{"formula": "Si3Ge2C3", "sg": "Fmm2, orthorhombic", "xc": "HSE06@PBE", "calculated band gap [eV]": 1.12}
{"formula": "NiAl7", "sg": "P-1", "case": "neutral Al-on-Ni antisite, 32-atom cell, Ni-rich", "xc": "PBE", "remark": "doubtful: it includes the strain energy of another functional's geometry", "formation energy [eV]": 1.07}
{"formula": "Mg4H7F", "sg": "Amm2", "case": "Ag substituting for Mg (site 1 of 3), 1 in 8", "xc": "PBEsol", "lattice constant a [Å]": 5.927, "lattice constant b [Å]": 6.415, "lattice constant c [Å]": 6.618, "mean distance from the doped site to its 6 nearest neighbours [Å]": 1.926, "change in volume per atom [%]": 2.779}
{"formula": "Pt2SSe2Te", "sg": "Cm, monoclinic", "xc": "PBE", "formation energy [eV/atom]": -0.35}
{"formula": "Cd2MgSe3", "sg": "I-4m2, tetragonal", "case": "(100) surface plane, slab thickness = 8.6 Å", "xc": "PBEsol", "ionization energy [eV]": 5.91}
{"formula": "Fe2InSb", "sg": "P-6m2, hexagonal", "case": "P on the Sb site (PSb) (6-fold site), with 16.7% phosphorus", "xc": "PBEsol", "density of states within about 0.4 eV of the Fermi level [states/eV per atom]": 0.816, "spin polarisation near the Fermi level [%]": -30.31, "net spin moment of the cell [μB]": 23.37, "largest spin moment on one atom [μB]": 2.311}
{"formula": "TaWS2Se2", "sg": "P-6m2", "case": "As substituting for S, 25% As", "xc": "LDA", "density of states within about 0.4 eV of the Fermi level [states/eV per atom]": 0.460}
{"formula": "Mg2CdZnS2O2", "sg": "Pm, monoclinic", "xc": "revTPSS", "volume [Å³/atom]": 17.2}
{"formula": "Ni2GeSi", "sg": "Pmn2_1, orthorhombic", "case": "(100) surface plane, slab thickness = 10.1 Å", "xc": "PBE", "density of states within about 0.2 eV of the Fermi level [states/eV per atom]": 0.381}
{"formula": "MnP-type NiSi", "case": "(001) surface plane, slab thickness = 11.3 Å", "xc": "SevenNet-0 (machine-learned potential)", "surface energy [J/m2]": 1.44}
{"formula": "Ta3Ge4Si2", "sg": "C2, monoclinic", "case": "(001) surface plane, slab thickness = 6.7 Å", "xc": "r2SCAN", "density of states within about 0.2 eV of the Fermi level [states/eV per atom]": 0.842}
{"formula": "CdZnSiO4", "sg": "I2_12_12_1, orthorhombic", "case": "Sb on the Si site (SbSi), substituted fraction x = 1/4", "xc": "PBEsol", "lattice constant a [Å]": 6.852, "lattice constant b [Å]": 7.251, "lattice constant c [Å]": 7.424, "mean distance from the doped site to its 4 nearest neighbours [Å]": 1.959, "change in volume per atom [%]": 5.074}
{"formula": "half-Heusler MgCuSn", "case": "Al on the Mg site (AlMg), substituted fraction x = 1/8", "xc": "LAK", "density of states within about 0.4 eV of the Fermi level [states/eV per atom]": 0.298}
{"formula": "MnCoGe2", "sg": "P6/mmm", "xc": "WC", "net magnetic moment [μB/atom]": 0.41}
{"formula": "Sb2Se3", "sg": "Pnma, orthorhombic", "case": "2D form, N = 4 layers", "xc": "PBEsol+D3", "ionization energy [eV]": 4.87, "measured": "Sb2Se3 (orthorhombic, Pbnm setting, Pnma): ionisation energy = 5.13 eV ((100) face, XPS valence band edge and secondary electron cut-off)"}
{"formula": "NaS2", "sg": "I-42d, tetragonal", "case": "neutral missing S atom (VS) (2-fold site), Na-rich environment, 24 atoms per supercell", "xc": "PBE", "formation energy [eV]": -0.46}
{"formula": "CdHgSe2", "sg": "P3m1, trigonal", "case": "(11-20) surface plane, slab thickness = 4.4 Å", "xc": "HSE06", "calculated smallest direct gap [eV]": 2.535}
{"formula": "Ta3Nb3C2N", "sg": "P3, trigonal", "xc": "LAK", "calculated band gap [eV]": 0.00}
{"formula": "TaNbAsP", "sg": "Imm2", "case": "(010) surface, 6.8 Å film", "xc": "vdW-DF-cx", "work function [eV]": 4.80}
{"formula": "WMoSi4", "sg": "C2/m, monoclinic", "case": "(100) surface plane, slab thickness = 15.7 Å", "xc": "PBEsol", "density of states within about 0.2 eV of the Fermi level [states/eV per atom]": 0.304}
{"formula": "Sn4S3Se2Te3", "sg": "Pm, monoclinic", "case": "Cl on the Se site (ClSe) (site 1 of 2), substituted fraction x = 1/4", "xc": "r2SCAN", "remark": "doubtful: it includes the strain energy of another functional's geometry", "substitution energy [eV]": -0.83}
{"formula": "Cd2Sn2AsP3", "sg": "C2, monoclinic", "xc": "PBE", "bulk modulus [GPa]": 54}
{"formula": "Cu3Pt", "sg": "Pm-3m, cubic", "case": "(111) surface plane, slab thickness = 10.6 Å", "xc": "SCAN", "density of states within about 0.2 eV of the Fermi level [states/eV per atom]": 0.390}
{"formula": "NiCu", "case": "(100) film, about 8 Å thick ({111} on the underlying cubic axes), with Ag for the outermost Cu", "xc": "PBEsol", "work function [eV]": 4.83}
{"formula": "TiCrSb2", "sg": "P-3m1, trigonal", "case": "(11-20) surface plane, slab thickness = 4.0 Å", "xc": "PBEsol", "surface energy [J/m2]": 1.16}
{"formula": "InGa3S6", "sg": "R3, rhombohedral", "xc": "PBEsol", "calculated gap between filled and empty levels [eV]": 0.153}
{"formula": "Sn2Pt2S3Se5", "sg": "Pm, monoclinic", "xc": "rVV10", "calculated band gap [eV]": 0.41}
{"formula": "Ge7Si5", "sg": "P3m1, trigonal", "xc": "GFN1-xTB (tight binding)", "shear modulus (Hill average) [GPa]": 37.67, "Young's modulus (Hill average) [GPa]": 96.87, "elastic constant C11 [GPa]": 134.0, "elastic constant C12 [GPa]": 52.28, "elastic constant C13 [GPa]": 39.71}
{"formula": "demicheleite-(I) (BiSI)", "sg": "Pnma, orthorhombic", "xc": "PBEsol", "formation energy [eV/atom]": -0.53, "measured": "formation enthalpy = -116.3 kJ/mol (powder, 298 K, decomposition pressure measurements)"}
{"formula": "Mg4Cr4P4BrCl3", "sg": "Imm2", "xc": "PBEsol", "density of states within about 0.4 eV of the Fermi level [states/eV per atom]": 0.374, "spin polarisation near the Fermi level [%]": 98.82, "largest spin moment on one atom [μB]": 3.560, "energy of mixing from MgCrPBr and MgCrPCl in the Pmm2 structure [meV/atom]": 1.891}
{"formula": "Cu2GeSe3", "sg": "Cc", "case": "neutral Cu vacancy (site 1 of 2), 36-atom cell, from the pure elements", "xc": "r2SCAN", "formation energy [eV]": 0.34}
{"formula": "Zn4CdSSe2Te2", "sg": "Cm", "xc": "PET-OMat-S (machine-learned potential)", "transverse speed of sound in a polycrystal [km/s]": 2.097, "elastic Debye temperature [K]": 234.2}